[r²SCAN+rVV10 shifted to the HSE06 gap] Ca₇SeBr₁₂ [R3̄, #148]: refractive index n (λ → ∞) = 1.79, optical dielectric constant = 3.19, real part of the complex refractive index at 589 nm = 1.82, birefringence Δn at long wavelengths = 0.005, Δn at 589 nm = 0.006, Abbe's number = 32
[r²SCAN+U shifted to the HSE06 gap] Ti₃V₂W(PO₄)₆ [R3, #146]: refractive index n (λ → ∞) = 1.97, optical dielectric constant = 3.87, real part of the complex refractive index at 589 nm = 1.60, birefringence Δn at long wavelengths = 0.230, Δn at 589 nm = 0.722, direct-transition absorption onset at α = 1 × 10⁴ cm⁻¹ = 1.08 eV
[r²SCAN shifted to the HSE06 gap] Ag₂V₃PoS₆ [P6̄2m, #189]: refractive index n (λ → ∞) = 4.13, optical dielectric constant = 17.0, real part of the complex refractive index at 589 nm = 4.16, birefringence Δn at long wavelengths = 0.116, Δn at 589 nm = 1.531, direct-transition absorption onset at α = 1 × 10⁴ cm⁻¹ = 0.77 eV
[r²SCAN shifted to the HSE06 gap] CaZnSi₂O₆ clinopyroxene: refractive index n (λ → ∞) = 1.70, optical dielectric constant = 2.89, real part of the complex refractive index at 589 nm = 1.71, birefringence Δn at long wavelengths = 0.032, Δn at 589 nm = 0.033, Abbe's number = 72; vs expt.: refractive index = 1.72 (powder, at 589 nm, middle principal value, optical microscopy)